Calculated properties

With DFT-HSE06, we obtain for a neutral N monovacancy (V_N) (site 1 of 5) in monoclinic AlIn4N5 (space group Cm, monoclinic) (30-atom supercell) a calculated max. energy gap near EF of 1.939 eV and a calculated occupied-unoccupied gap of 0.000 eV.
With revPBE0, we obtain for a P atom occupying a C lattice site (P_C) (site 3 of 8) in monoclinic Ti3Si5C8 (space group Pm, monoclinic) (sublattice concentration 1/16) (remark: doubtful) a calculated max. energy gap near EF of 1.120 eV and a calculated occupied-unoccupied gap of 1.120 eV.
With DD-r²SCANH, we obtain for a Ge atom occupying a Sn lattice site (Ge_Sn) in rhombohedral SnPb2Br6 (space group R-3m, rhombohedral) (sublattice concentration 1/4) a calculated max. energy gap near EF of 3.549 eV and a calculated occupied-unoccupied gap of 3.549 eV.
With DFT-PBEsol, we obtain for a neutral Zn monovacancy (V_Zn) in a sheet of ZnPbTe2 (36-atom supercell) a calculated max. energy gap near EF of 1.217 eV and a calculated occupied-unoccupied gap of 0.000 eV.
Calculations on rhombohedral AsP3 (space group R3, rhombohedral) with DFT-HSE06 yield a calculated max. energy gap near EF of 1.779 eV and a calculated occupied-unoccupied gap of 1.779 eV.
With HISS, we obtain for a Mo atom occupying a Ge lattice site (Mo_Ge) in clinopyroxene MgGeO3 (space group C2/c, monoclinic) (sublattice concentration 1/8) (remark: doubtful) a calculated max. energy gap near EF of 3.214 eV. In experiments on undoped MgGeO3 (Pbca), the optical gap is 5.68 eV (polycrystal, 295 K, diffuse reflectance).
With SOGGA, we obtain for a neutral F interstitial (F_i) in triclinic CuSiF6 (space group P-1, triclinic) (32-atom supercell) a calculated max. energy gap near EF of 4.549 eV and a calculated occupied-unoccupied gap of 0.000 eV.
Calculations on a Zn atom occupying an Al lattice site (Zn_Al) (next to 1 C and 3 N) in rhombohedral Al6C3N2 (space group R-3m, rhombohedral) (sublattice concentration 1/24) with DFT-HSE06 yield a calculated max. energy gap near EF of 0.785 eV.
Calculations on Mn substituting for W in hexagonal WO3 (space group P6/mmm) (1 in 6) with DSH yield a calculated max. energy gap near EF of 0.699 eV, a total magnetic moment per cell of 5 μB and a largest local spin magnetic moment μ_spin of 2.652 μB. As measured, WO3 (hexagonal, P6/mmm) has a band gap of 2.74 eV (nanostructure, UV-vis diffuse reflectance).
Calculations on triclinic Ba2Se3S (space group P1, triclinic) with DD-PBE0 yield a calculated max. energy gap near EF of 2.071 eV and a calculated occupied-unoccupied gap of 2.071 eV.
With RS-DDH, we obtain for K substituting for Na in NaAgF4 (space group Fmmm) (1 in 4) (remark: doubtful) a calculated max. energy gap near EF of 5.090 eV.
Calculations on a F atom occupying an O lattice site (F_O) (site 4 of 4) in monoclinic RuBaO4 (space group P2_1/c, monoclinic) (sublattice concentration 1/16) with DFT-HSE06 yield a calculated max. energy gap near EF of 2.195 eV, a calculated occupied-unoccupied gap of 2.195 eV, a total magnetic moment per cell of 7 μB and a largest local spin magnetic moment μ_spin of 0.943 μB.
Calculations on a Br atom occupying a Cl lattice site (Br_Cl) in monoclinic SrH4O2Cl2 (space group C2/c, monoclinic) (sublattice concentration 1/8) with RS-DDH yield a calculated max. energy gap near EF of 8.064 eV and a calculated occupied-unoccupied gap of 8.064 eV.
Calculations on a Ge atom occupying a Pb lattice site (Ge_Pb) in monoclinic Ti3PbO7 (space group P2_1/m, monoclinic) (sublattice concentration 1/4) with HISS yield a calculated max. energy gap near EF of 3.061 eV and a calculated occupied-unoccupied gap of 3.061 eV.
Calculations on neutral interstitial Ar (Ar_i) in triclinic H6CdI2C2N2O2 (space group P-1, triclinic) (30-atom supercell) with HSE06+D3 yield a calculated max. energy gap near EF of 4.174 eV and a calculated occupied-unoccupied gap of 4.174 eV.
Calculations on a neutral Al-on-In antisite in In2Al2P3As (space group Cmm2) (32-atom cell) with revTPSS yield a calculated max. energy gap near EF of 1.318 eV and a calculated occupied-unoccupied gap of 1.318 eV.